Calculated properties

trigonal S4 Ti1 V1 (space group P-3m1) was studied in HISS, where its net magnetic moment μ equals 0.2 μ_B/atom.
Within PET-OMat-S (machine-learned potential), monoclinic Al8 Au2 Pd1 Y4 Zn1 (space group Cm) (uniaxial strain ε = -3% along [001]) is found to have a volume per atom of 19 Å^3/atom.
monoclinic Pd5 Pt3 V4 (space group C2) was studied in DFT (r2SCAN), where its smallest first-neighbour distance of vanadium equals 2.643 Å and its maximum first-shell V–neighbour separation r_max equals 2.843 Å.
Within MACE-MPA-0 (machine-learned potential), Hg3Al2Se6 (space group R3) is found to have a lowest optical phonon frequency at Γ (imaginary shown as negative) of 24.71 cm-1.
triclinic C6H23N3NiO7Te (space group P-1) was studied in rVV10, where its incompressibility equals 19 GPa.
orthorhombic Ga1 In5 P4 Sb2 (space group Pmm2) ((010)-plane biaxial strain: -0.8%) was studied in hybrid DFT (HSE06), where its calculated lowest direct bandgap equals 0.560 eV.
Within PBEsol+SOC, cubic Al1 Co7 (space group Fm-3m) is found to have a net magnetic moment μ of 1.3 μ_B/atom.
Ag7Al (space group Fmmm) (+4.5% shear strain between [010] and [100]) was studied in DFT (r2SCAN), where its average distance from each atom to its closest neighbor equals 2.819 Å, its smallest first-neighbour distance of aluminum equals 2.811 Å and its maximum first-shell Al–neighbour separation r_max equals 2.926 Å.
rhombohedral C1 Mo2 Zn1 (space group R-3m) was studied in HSEsol+SOC, where its volume per atom equals 13 Å^3/atom.
monoclinic Ba6 Bi2 K3 O3 Sb1 (space group C2/m) was studied in hybrid DFT (HSE06), where its conduction-band effective mass equals 0.16 m_0.
monoclinic Fe1 Ni8 Pt3 (space group P2/m) ((100)-plane biaxial strain: +3%) was studied in DFT (PBEsol), where its maximum first-shell Pt–neighbour separation r_max equals 2.631 Å and its out-of-plane strain ε_⊥ for the (100) orientation equals -2.864 %.
Within hybrid DFT (HSE06), monoclinic tristrontium tungstate (space group C2/m) (+2% equibiaxial strain in (010), other strain components zero) is found to have an average distance from each atom to its closest neighbor of 2.109 Å, a smallest first-neighbour distance of tungsten of 1.935 Å and a maximum first-shell W–neighbour separation r_max of 1.938 Å.
Within HSE06+D3, triclinic F2 O2 Pd1 (space group P-1) (under an applied pressure of 1 GPa) is found to have a maximum first-shell F–neighbour separation r_max of 2.109 Å and a relative volume variation of -3.439 %.
monoclinic Ge2 I6 Sr1 (space group C2/m) ((001)-plane biaxial strain: -1%) was studied in rev-vdW-DF2 (remark: doubtful), where its hole effective mass (harmonic mean over directions) equals 1.014 m_0.
tetragonal Se4 Ti5 (space group I4/m) was studied in DFT (PBEsol), where its volume per atom equals 18 Å^3/atom.
monoclinic nickel germanide (space group C2/m) ((001)-plane biaxial strain: +0.5%) was studied in r²SCAN+rVV10, where its DOS near E_F (about ±0.2 eV) equals 0.362 states/eV per atom, its strain energy E_s equals 0.503 meV/atom and its average in-plane normal stress (+ tensile, − compressive) equals 1.347 GPa.
Within DFT (PBEsol), tetragonal Cd1 Li2 Mg1 Sb2 (space group P-4m2) (fixed Li2MgCdBi2 cell) is found to have a calculated lowest direct bandgap of 0.632 eV.
trigonal Pb5 S5 Sn1 Te1 (space group P3m1) (-1.5% equibiaxial strain in (0001), other strain components zero) was studied in rev-vdW-DF2, where its DOS near E_F (about ±0.4 eV) equals 0.084 states/eV per atom, its strain energy E_s equals 3.649 meV/atom and its average in-plane normal stress (+ tensile, − compressive) equals -1.349 GPa.
L12 Fe3Pt (space group Pm-3m) (parallel spin configuration) was studied in mBEEF, where its calculated band gap E_g equals 0.0 eV.
Au3In (space group Pmmn) was studied in BEEF-vdW, where its DOS near E_F (about ±0.2 eV) equals 0.338 states/eV per atom.
Within SCAN, PdGeS3 (space group C2/m) (remark: doubtful: it includes the strain energy of another functional's geometry) is found to have a formation energy from the elements of -0.5 eV atom⁻¹.
trigonal Ge4 Ni2 Ru5 (space group P3m1) was studied in DFT (r2SCAN), where its DOS near E_F (about ±0.4 eV) equals 0.718 states/eV per atom.
Within DFT (r2SCAN), MoRh2 (space group I4/mmm) is found to have a density of 11.67 g cm⁻³, an average distance from each atom to its closest neighbor of 2.681 Å, an a-axis lattice constant of 2.747 Å, a c-axis lattice parameter of 11.38 Å and an average of the 12 shortest interatomic distances from the Mo site of 2.703 Å.
orthorhombic Hf3 Pt5 (space group Pbam) was studied in DFT (PBEsol) (remark: doubtful: the average over energy may be far from the value at the Fermi level itself, and can even change the other way), where its DOS near E_F (about ±0.4 eV) equals 0.482 states/eV per atom.
orthorhombic Al6 Eu2 Mg1 Zn1 (space group C222) (+3% equibiaxial strain in (100), other strain components zero) was studied in DFT (r2SCAN), where its net magnetic moment μ equals 1.4 μ_B/atom.
Within DFT (r2SCAN), rhombohedral Br6 K1 Rh1 (space group R-3) is found to have a volume per atom of 28 Å^3/atom.
Within r²SCAN+D3(BJ), HfWSnS6 (space group Cm) (remark: doubtful: it includes the strain energy of another functional's geometry) is found to have a formation energy from the elements of -1.0 eV atom⁻¹.
Cu4Zn2SnGeSe8 (space group C2) (at 0.5 GPa) was studied in TPSSh, where its calculated lowest direct bandgap equals 0.735 eV.
Bi6S2Te7 (space group C2/m) (-1.5% biaxial strain in the (100) plane) was studied in PET-MAD-S 1.6+D3(BJ) (machine-learned potential), where its volume per atom equals 33 Å^3/atom.
orthorhombic yttrium monocarbide (space group Cmcm) was studied in WC, where its calculated band gap E_g equals 0.0 eV.
monoclinic C18H14N2S4 (space group P21/c) ((100)-plane biaxial strain: +0.5%) was studied in r²SCAN+D4, where its volume per atom equals 11 Å^3/atom. When unstrained C18H14N2S4 (P21/c) is measured, the volume is 11.28 Å³/atom (295 K, diffraction).
Within HSEsol, cubic CaTiO3 (space group Pm-3m) is found to have a calculated lowest direct bandgap of 3.810 eV and a median energy of optical excitations of 8.225 eV. When CaTiO3 (orthorhombic perovskite, Pnma) is measured, the smallest direct gap is 3.5 eV (Gamma-Gamma, approximate).